HSEsol gives BaFeSi4O10 (P4/ncc) an elastic modulus C33 of 97.4 GPa, an elastic modulus C44 of 19.2 GPa and an elastic modulus C66 of 48.4 GPa.
vdW-DF-cx predicts that Cd₄As₂Br₃ (Pa-3, cubic) has a formation energy of -0.46 eV/atom.
r²SCAN0 predicts that CdGeP₂ chalcopyrite has a cell length a of 5.737 angstrom and a lattice constant c of 10.764 angstrom. Measurements on it find a = 5.741, c = 10.775 Å (chalcopyrite, 298 K).
HSE06+D3 predicts that zinc-blende BeTe has a cell length a of 5.542 angstrom. Experimentally, it has a = 5.62 Å (zincblende (sphalerite type)).
rev-vdW-DF2 predicts that Cs₂KMnF₆ (Fm-3m, cubic) has a Mn spin magnetic moment ms of 3.17 Bohr magnetons.
HSEsol gives zinc-blende BN a shear modulus (isotropic average) of 418 GPa, an E_iso of 937 GPa, a polycrystalline Poisson's ratio ν of 0.122, an elastic modulus C11 of 851 GPa, an elastic modulus C12 of 194 GPa and an elastic modulus C13 of 194 GPa. In experiments on it, the shear modulus is 409 GPa (cubic, isotropic average), the Young's modulus is 850 GPa (cubic, polycrystal, bulk, 100 nm indent depth, nanoindentation), the Poisson's ratio is 0.12 (cubic, polycrystal, 298 K), the C11 is 820 GPa (cubic (c-BN)) and the C12 is 190 GPa.
r²SCANh predicts that chiolite (Na₅Al₃F₁₄) has a cell length a of 6.938 angstrom and a lattice constant c of 10.351 angstrom. In the lab, it shows a = 7.014, c = 10.402 Å (chiolite, single crystal, 298 K, X-ray diffraction).
PBEsol predicts that orthorhombic YFeO₃ (Pnma, orthorhombic) has a cell length a of 5.601 angstrom, a b of 7.512 angstrom and a lattice constant c of 5.210 angstrom. Experiment gives it a = 5.576, b = 7.6, c = 5.28 Å (powder XRD, on the paper's own axes).
r²SCAN+D3 gives Na3VB6O13 (P212121) a cell volume per atom of 10.3 A^3/atom. Measurements on it find a volume of 10.77 Å³/atom (273 K, diffraction).
revPBE predicts that Fe₃Si (Fm-3m, cubic) has a formation energy of -0.29 eV/atom. When Fe3Si (Fm-3m) is measured, the formation enthalpy is -103 kJ/mol (at 298 K, by metal solution calorimetry).
HSE06+D3 predicts that hP12-WB2 (P63/mmc) has a cell volume per atom of 8.8 A^3/atom. In the lab, it shows a volume of 8.91 Å³/atom (diffraction).
BEEF-vdW gives portlandite (Ca(OH)₂) (remark: without LO-TO splitting) a highest Γ-point phonon frequency of 3779 cm-1. In experiments on it, the highest zone-centre phonon is 3645 cm⁻¹ (brucite type, powder, infrared spectroscopy).
HSE06+D3 gives CuSiO3·H2O (R-3) a Cu spin magnetic moment ms of 0.78 Bohr magnetons.
r²SCAN0 predicts that half-Heusler LuPtBi (F-43m) has a cell length a of 6.591 angstrom. Experimentally, LuPtBi (F-43m) has a = 6.586 Å (295 K, powder X-ray diffraction refinement).
r²SCAN+D4 predicts that D022 VNi₃ has a V spin magnetic moment ms of 0.00 Bohr magnetons and a Ni spin magnetic moment ms of 0.00 Bohr magnetons.
PBE predicts that Magnéli phase V₅O₉ (P-1, triclinic) has a theoretical band gap of 0.00 eV. In the lab, V5O9 (P-1) shows a band gap of 0.2 eV.
r²SCAN with spin-orbit coupling, by independent particles and with the shift to HSE06's gap predicts that scheelite CaWO₄ (using the r²SCAN-relaxed structure) has a high-frequency dielectric constant ε∞ of 3.90. As measured, CaWO4 (I41/a) has an electronic permittivity of 3.4 (in the basal plane).
LDA gives zincochromite (ZnCr₂O₄) a Cr spin magnetic moment ms of 2.20 Bohr magnetons.
LAK gives cubic BaF₂ (Fm-3m, cubic) a cell volume per atom of 20.1 A^3/atom. Experimentally, it has a volume of 19.86 Å³/atom (diffraction).
revPBE predicts that alpha-CsCl has a maximum Gamma-point phonon wavenumber with the LO-TO correction of 131 cm-1 and a longitudinal-optical (LO) phonon frequency at the Brillouin zone center of 131 cm-1. When CsCl (Pm-3m) is measured, the zone-centre LO phonon is 161 cm⁻¹ (CsCl type).
PET-OMat (a learned potential that was trained on PBE), at its own relaxed structure and not DFT's gives RuGa₂ (Fddd, orthorhombic) a cell volume per atom of 14.5 A^3/atom.
r²SCAN+rVV10 predicts that Na2CdGe2Se6 (Cc) has a cell volume per atom of 27.1 A^3/atom. Measurements on it find a volume of 27.11 Å³/atom (296 K, diffraction).
r²SCAN0 predicts that SrFe12O19 (P63/mmc) has a cell volume per atom of 10.6 A^3/atom. Measurements on it find a volume of 10.81 Å³/atom (293 K, diffraction).
r²SCAN+rVV10 predicts that LiCa₃OsO₆ (R-3c, rhombohedral) (remark: in its own antiferromagnetic order) has a total magnetic moment per atom of 0.00 μ_B/atom.